Calculated properties

- ZnCr4TeS7 [R3m]: r2SCAN theoretical band gap 0.00 eV
- Ca5Ag12ZnTe12 [P-31m]: HSEsol theoretical band gap 0.71 eV
- Al7 O12 Sc1 [R3]: HSE06 theoretical band gap 7.41 eV
- Cu1 Li5 O9 Si3 [P21]: HSE06 theoretical band gap 3.94 eV
- Ba2LuHfHO5 [Pmc21]: DD-RSH-CAM with spin-orbit coupling theoretical band gap 6.24 eV
- Ba3 Cu2 Ge2 Li2 Mg1 S12 Si1 [P1]: HSE06 theoretical band gap 3.20 eV
- Ca1 Hg1 O2 [R-3m]: an optimally tuned hybrid with spin-orbit coupling theoretical band gap 4.46 eV
- La6 Mg1 O20 P4 [P-1]: HSE06 theoretical band gap 6.65 eV
- Ba1 O6 Pb1 Ti2 [I4mm]: HSE06 theoretical band gap 3.26 eV
- HgBe7Te8 [C2]: HSE06 theoretical band gap 2.40 eV
- Be9 C3 N2 [P2/m]: HSE06 theoretical band gap 1.99 eV
- MoFeGe [F-43m]: HSE06 theoretical band gap 0.55 eV
- Al1 Li1 Mg2 Se3 Te1 [R-3m]: HSE06 theoretical band gap 1.66 eV
- Rh1 Si1 Te1 [P21/c]: HSE06 theoretical band gap 0.99 eV
- Cu1 Li1 N4 P2 [Pc]: HSE06 theoretical band gap 4.65 eV
- cadmium oxyorthosilicate [R3m]: HSE06 theoretical band gap 1.67 eV
- Al4 Cd3 Se15 Zn7 [P1]: r2SCANh theoretical band gap 2.85 eV
- As1 O5 Ta1 [Pnma]: r2SCAN theoretical band gap 3.69 eV
- Bi3 S2 Te1 [P-3m1]: HSE06 with spin-orbit coupling theoretical band gap 0.12 eV
- In15 O40 P1 Si7 Sn1 [Pm]: r2SCANh theoretical band gap 1.59 eV
- N5 O1 Rb5 Ti3 [Ima2]: r2SCANh theoretical band gap 2.96 eV
- As4 Ga2 Si1 Zn1 [I-42m]: HSE06 theoretical band gap 1.62 eV
- ordered W0.75Mo0.25C [P-6m2]: r2SCAN theoretical band gap 0.00 eV
- Ca2Ge3O8 [C2/m]: HSEsol theoretical band gap 5.19 eV
- Ag1 F4 Y1 [Pnma]: HSE06 theoretical band gap 4.39 eV
- Na5Ca7Co4N12 [C2]: HSE06 theoretical band gap 0.00 eV
- Ba24YTh6PaS56 [Amm2]: HSE06 theoretical band gap 2.62 eV
- Na1 P1 Sn1 [R-3m]: r2SCAN+rVV10 theoretical band gap 0.23 eV; vs expt.: Na1 P1 Sn1 (P63mc): optical gap = 0.95 eV (from a Tauc plot for an indirect gap, at an unstated temperature, by diffuse reflectance)
- AgAu2Sc2InO6 [C2/m]: HSE06 theoretical band gap 2.12 eV
- cubic perovskite AgMgF3: HSE06 theoretical band gap 4.24 eV
- As3 Se6 Y7 [C2/m]: r2SCAN+rVV10 theoretical band gap 0.23 eV
- FeOF [P2/m]: r2SCAN+U theoretical band gap 0.95 eV